First-principles data

Experiment gives undoped NiPS3 (monoclinic, C2/m) an optical gap of 1.6 eV. With HSEsol, we obtain for neutral V(S) (site 2 of 2) in NiPS3 (C2/m) (periodic cell with 30 atoms) (remark: doubtful) a calculated widest band gap in the vicinity of the Fermi level of 1.932 eV.

Calculations on neutral Cl(Br) in Mg4AsBr3Cl2 (P31m) (periodic cell with 30 atoms) with LDA yield a calculated widest band gap in the vicinity of the Fermi level of 1.747 eV and a calculated energy gap between occupied and unoccupied states of 1.747 eV.

Calculations on RbCsSiAs2 (Ima2) with HSE06@PBE yield a calculated widest band gap in the vicinity of the Fermi level of 1.732 eV and a calculated energy gap between occupied and unoccupied states of 1.732 eV.

Calculations on AlBN2 (P-4m2) (ε_biaxial = -1.2%, strain plane (001)) with HSE06@PBE yield a calculated widest band gap in the vicinity of the Fermi level of 4.574 eV and a calculated energy gap between occupied and unoccupied states of 4.574 eV.

As measured, undoped HfS2 (P-3m1) has a band gap of 1.96 eV. With LDA, we obtain for neutral V(S) in CdI2-type HfS2 (periodic cell with 27 atoms) a calculated widest band gap in the vicinity of the Fermi level of 1.050 eV and a calculated energy gap between occupied and unoccupied states of 0.000 eV.

Calculations on Li6SbBi (R-3m) (-0.5% biaxial epitaxial strain on (0001), i.e. {111} referred to the cubic parent cell) with PBE yield a calculated widest band gap in the vicinity of the Fermi level of 0.470 eV and a calculated energy gap between occupied and unoccupied states of 0.470 eV.

With PBE+D3(BJ), we obtain for neutral Sn(Se) in a sheet of SnSe2 (+0.5% in-plane biaxial strain, 36-atom supercell) a calculated widest band gap in the vicinity of the Fermi level of 0.315 eV and a calculated energy gap between occupied and unoccupied states of 0.272 eV.

With HSE06@PBE, we obtain for B3NP2 (Imm2) a calculated widest band gap in the vicinity of the Fermi level of 1.527 eV and a calculated energy gap between occupied and unoccupied states of 1.527 eV.

In the lab, SnSSe (alloy, P-3m1) shows a band gap of 1.59 eV (nanostructure, diffuse reflectance). With LAK, we obtain for Cl(Se) (site 2 of 3) in SnSSe (P3m1) (sublattice concentration 1/12) (remark: doubtful) a calculated widest band gap in the vicinity of the Fermi level of 1.103 eV.

With LDA, we obtain for MoSeTe (P-6m2) a calculated widest band gap in the vicinity of the Fermi level of 0.609 eV and a calculated energy gap between occupied and unoccupied states of 0.609 eV.

In experiments on unstrained GaN (P63mc), the band gap is 3.42 eV (direct). With PBEsol, we obtain for hexagonal GaN (ε_biaxial = +2%, strain plane (0001)) a calculated widest band gap in the vicinity of the Fermi level of 1.647 eV and a calculated energy gap between occupied and unoccupied states of 1.647 eV.

Calculations on neutral V(O) (next to 3 Al and 1 Sc) in Al3ScO6 (Cm) (periodic cell with 30 atoms) with r2SCAN+D3(BJ) yield a calculated widest band gap in the vicinity of the Fermi level of 2.533 eV and a calculated energy gap between occupied and unoccupied states of 2.533 eV.